Simulation summary

BiTlTe2 [R-3m]; BLYP; a-axis length: 4.714 Å; cell parameter along the c axis: 24.772 Å; vs measured: a = 4.527 Å (X-ray diffraction)